Calculated properties

Compound  Space group  System  Method  Result  experimental value
grumiplucite (HgBi2S4)  C2/m  -  HSE06  calculated energy band gap 2.06 eV  band gap 1.41 eV (powder, diffuse reflectance)
In$_{2}$BNP$_{2}$  Cm, #8  -2.25% uniaxial strain along [001]  HISS  calculated energy band gap 0.92 eV  -
TaNSe  R-3m  on the lattice of TaNS  HSE06+D3(BJ)  calculated direct gap E$_{g}$,dir 0.642 eV  -
Au3N  Pm-3m  -  HSE06  calculated direct gap E$_{g}$,dir 1.754 eV; reciprocal of the direction-averaged inverse hole effective mass 0.195 m_0; polycrystalline shear modulus in the Voigt-Reuss-Hill approximation 27.93 GPa; Hill-averaged Young's modulus 77.13 GPa; stiffness matrix element C11 188.8 GPa; stiffness matrix element C12 67.63 GPa  -
HfTiSi  P4/nmm  +0.8% uniaxial strain along [110]  HSE06  mean atomic volume 17.2 Å3/atom  -
CaInO$_{6}$I  P312, #149  -  r2SCAN  static k value 9.2  -
LaY3PSbBi2  Pm  -  r2SCAN+D3(BJ)  E$_{form}$ -1.38 eV atom⁻¹  -
ordered InSe$_{0.75}$S$_{0.25}$  R3m, #160  +2% biaxial strain in the (0001) plane, other dimensions held  LDA  calculated energy band gap 0.19 eV  -
TiIn  P4/mmm  -  PBEsol  mean atomic volume 18.4 Å3/atom  -
Cs$_{2}$KAt$_{3}$  P$\bar{3}$m1, #164  on the lattice of Rb2KAt3  r2SCAN  static k value 4.7  -
AlSCl  P3m1, #156  +0.5% uniaxial strain along [1-100]  LDA  lowest zone-centre optic mode frequency (negative when imaginary) 69.09 cm⁻¹  -
ordered AlAs$_{0.4}$P$_{0.6}$  R3m, #160  +0.75% biaxial strain in the (0001) plane  GFN1-xTB (tight binding)  mean atomic volume 21.7 Å3/atom  -